When cubic ordered LiI0.25Cl0.75 in #221 is calculated with PBEsol, the volume per atom is 19.0 Å^3/atom.

When rhombohedral TlBiSe2 in #166 is calculated with PET-OMAD-S (machine-learned potential), the volume per atom is 28.6 Å^3/atom.

When LaGe2 in I4/mmm is calculated with r²SCAN, the volume per atom is 27.2 Å^3/atom.

We ran MACE-MPA-0 (machine-learned potential) on SnGe in F-43m (-1.6% biaxial strain in the (001) plane) and found that its volume per atom is 28.1 Å^3/atom.

When wurtzite BeO in P63mc (at 20 GPa) is calculated with PBEsol, the volume per atom is 6.4 Å^3/atom. As measured, BeO (P63mc) at ambient pressure has a volume of 6.90 Å³/atom (diffraction).

When tetragonal TiZr2N3 in #139 is calculated with r²SCAN, the volume per atom is 11.3 Å^3/atom.

When trigonal Pt2Al3 in #164 ((0001) plane strained biaxially by -1.5%) is calculated with MACE-MPA-0 (machine-learned potential), the volume per atom is 15.9 Å^3/atom.

We ran PBE on zincblende ZnSe (uniaxial strain ε = +1% along [111]) and found that its volume per atom is 24.4 Å^3/atom. In the lab, unstrained ZnSe (F-43m) shows a volume of 22.55 Å³/atom (diffraction).

When LiGaSb in P63/mmc is calculated with PET-OMAD-S (machine-learned potential), the volume per atom is 20.2 Å^3/atom.

We ran PBE on Ba2NH in R-3m (+1% biaxial strain in the (0001) plane) and found that its volume per atom is 24.5 Å^3/atom. Measurements on unstrained Ba2NH (R-3m) find a volume of 23.97 Å³/atom (293 K, diffraction).

When hexagonal LiISe3 in #173 is calculated with SevenNet-0 (machine-learned potential), the volume per atom is 45.9 Å^3/atom.

When tetragonal TiCd in #129 ((001) plane strained biaxially by +2%) is calculated with r²SCAN, the volume per atom is 19.1 Å^3/atom. In the lab, unstrained TiCd (P4/nmm) shows a volume of 18.88 Å³/atom (diffraction).

When NaTiSe2 in R-3m is calculated with SevenNet-l3i5 (machine-learned potential), the volume per atom is 21.6 Å^3/atom.

When cubic WSi in #221 is calculated with revPBE, the volume per atom is 14.4 Å^3/atom.

We ran PW91 on B2 WMo in Pm-3m and found that its volume per atom is 16.0 Å^3/atom.

We ran revPBE on TiWC in P3m1 and found that its volume per atom is 12.8 Å^3/atom.